{"compound": "anatase-type ZrO₂(110)", "space_group": "I4₁/amd", "system": "slab thickness = 5.7 Å", "method": "DFT (PBE)", "ionization potential [eV]": 6.66}
{"compound": "skippenite (Bi2Se2Te)", "space_group": "R-3m", "system": "neutral Se vacancy, 35-atom cell", "method": "PBE+D3(BJ)", "calculated widest gap near the Fermi level [eV]": 0.379, "calculated gap between filled and empty levels [eV]": 0.379, "measured": "undoped Bi2Se2Te (alloy, R-3m): band gap = 0.25 eV (ARPES at 10-80 K)"}
{"compound": "rhombohedral ZrTiN₂", "space_group": "R3̄m", "system": "point defect V_N×, 28-atom cell, chemical potentials of the pure elements", "method": "DFT (PBEsol)", "formation energy [eV]": 3.06}
{"compound": "Mg3MnO4", "space_group": "Pm-3m", "system": "neutral O vacancy (next to 4 Mg and 2 Mn), 32-atom cell", "method": "DFT (PBEsol)", "net spin moment of the cell [μB]": 0.001, "largest spin moment on one atom [μB]": 4.244}
{"compound": "cubic HfZrW₄", "space_group": "F4̄3m", "system": "point defect V_W×, 24-atom supercell", "method": "DFT (PBE)", "density of states within about 0.4 eV of the Fermi level [states/eV per atom]": 0.736}
{"compound": "orthorhombic NaSbSeTe", "space_group": "Pmn2₁", "system": "2D form, 1 monolayer", "method": "HSE06 hybrid DFT", "remark": "doubtful: the k-mesh, or the interpolation on it, may be too coarse", "electron affinity [eV]": 4.31}
{"compound": "tetragonal SiS₂(110)", "space_group": "I4̄2d", "system": "slab thickness = 13.3 Å", "method": "r2SCAN meta-GGA", "electron affinity [eV]": 4.21}
{"compound": "Zn2SSe", "space_group": "R3m", "system": "(11-20) surface, 7.8 Å film", "method": "PET-MAD-S 1.6 (machine-learned potential)", "surface energy [J/m2]": 0.46}
{"compound": "TaWN2", "space_group": "P3m1", "method": "DFT (PBEsol)", "volume [Å³/atom]": 12.2}
{"compound": "rhombohedral AuCuSn₂", "space_group": "R3", "method": "r2SCAN meta-GGA", "density of states within about 0.4 eV of the Fermi level [states/eV per atom]": 0.330}
{"compound": "triclinic Zr₃CN₂", "space_group": "P1̄", "system": "point defect B_C, sublattice concentration 1/4", "method": "SevenNet-0 (machine-learned potential)", "substitution energy [eV]": 0.65}
{"compound": "PtNi3GeSi", "space_group": "P3m1", "method": "DFT (PBEsol)", "lattice constant a [Å]": 3.933, "lattice constant c [Å]": 11.17}
{"compound": "rhombohedral ScInAl₂O₆", "space_group": "R3", "method": "SevenNet-0 (machine-learned potential)", "bulk modulus [GPa]": 171}
{"compound": "YSc2AlN4", "space_group": "C2", "system": "Ge substituting for Al (site 2 of 2), 16.7% Ge", "method": "DFT (PBEsol)", "mean distance from the doped site to its 6 nearest neighbours [Å]": 2.173}
{"compound": "orthorhombic HfZr₂Ni₃Sn₃", "space_group": "Imm2", "method": "PBE0", "calculated band gap [eV]": 1.26}
{"compound": "trigonal InAl₃N₄(112̄0)", "space_group": "P3m1", "system": "slab thickness = 4.8 Å", "method": "HSE06@PBE", "calculated smallest direct gap [eV]": 2.265}
{"compound": "rhombohedral Co₂PtNi₂(112̄0)", "space_group": "R3m", "system": "slab thickness = 5.1 Å", "method": "DFT (PBE)", "work function [eV]": 4.23}
{"compound": "Bi2Sb2Se3Te3", "space_group": "Cm", "system": "sheet, 1 layer", "method": "HSE06@PBE", "calculated smallest direct gap [eV]": 1.712}
{"compound": "tetragonal GeSi₉", "space_group": "I4̄", "system": "point defect V_Si× (site 2 of 3), 40-atom supercell", "method": "r2SCAN meta-GGA", "mean outward shift of the defect site's first shell of neighbours [Å]": -0.279, "largest shift of a host atom [Å]": 0.401}
{"compound": "cubic Sr₄SiIBr₃", "space_group": "P4̄3m", "system": "point defect V_Br×, 36-atom supercell", "method": "revPBE", "remark": "doubtful", "net spin moment of the cell [μB]": 0.000, "largest spin moment on one atom [μB]": 0.000}
{"compound": "fluorite-type AuIn₂(111)", "system": "slab thickness = 3.8 Å", "method": "DFT (PBEsol)", "work function [eV]": 4.15}
{"compound": "rhombohedral Hf₂Zr₂N₃(112̄0)", "space_group": "R3m", "system": "slab thickness = 6.4 Å", "method": "DFT (PBE)", "surface energy [J/m2]": 2.25}
{"compound": "antifluorite Ca₂Si(111)", "system": "slab thickness = 4.1 Å", "method": "DFT (PBEsol)", "remark": "doubtful: it includes the strain energy of another functional's geometry", "surface energy [J/m2]": 0.55}
{"compound": "trigonal In₄Se₃S", "space_group": "P3m1", "system": "point defect Br_S, sublattice concentration 1/4", "method": "PBE+D3(BJ)", "remark": "doubtful: the moment doesn't fit the electron count, so bands are partly filled on this k-mesh", "calculated widest gap near the Fermi level [eV]": 0.293, "calculated gap between filled and empty levels [eV]": 0.000}
{"compound": "orthorhombic PtPb₄", "space_group": "Ccce", "method": "PET-OMAD-S (machine-learned potential)", "volume [Å³/atom]": 27.2, "measured": "PtPb4 (P4/nbm): volume = 26.55 Å³/atom (diffraction)"}
{"compound": "hexagonal Cs₃HBr₂", "space_group": "P6̄m2", "method": "HSE06@PBE", "calculated band gap [eV]": 3.64}
{"compound": "orthorhombic Ni₂GaAs", "space_group": "Pmn2₁", "method": "MACE-MPA-0 (machine-learned potential)", "lowest optical phonon at the zone centre (negative if imaginary) [cm⁻¹]": 79.92}
{"compound": "NbWSe4", "space_group": "Cm", "system": "sheet, 2 layers", "method": "PBE+D3(BJ)", "cleavage energy [J/m2]": 0.66}
{"compound": "cubic Cs₄ZnCl₆", "space_group": "Im3̄m", "system": "point defect Br_Cl, sublattice concentration 1/18", "method": "DFT (PBEsol)", "lattice constant a [Å]": 9.631, "mean distance from the doped site to its nearest neighbour [Å]": 3.473, "change in volume per atom [%]": 0.812}
{"compound": "Al2SeS", "system": "I substituting for Se in a sheet, 1 in 9", "method": "DFT (PBEsol)", "lattice constant a [Å]": 3.632, "height between the outermost atoms [Å]": 4.974, "mean distance from the doped site to its 3 nearest neighbours [Å]": 2.758, "change in area per atom [%]": 0.173}
{"compound": "tetragonal Re₃MoO₁₂", "space_group": "P4/mmm", "system": "point defect Reᵢ×, 32-atom supercell", "method": "DFT (PBEsol)", "remark": "doubtful: the cell isn't fully relaxed", "density of states within about 0.4 eV of the Fermi level [states/eV per atom]": 0.246}
{"compound": "Rb4FeSbCl12", "space_group": "P4/mmm", "system": "neutral Cl vacancy (site 2 of 4), 36-atom cell, from the pure elements", "method": "DFT (PBEsol)", "remark": "doubtful: it includes the strain energy of another functional's geometry", "formation energy [eV]": 1.04}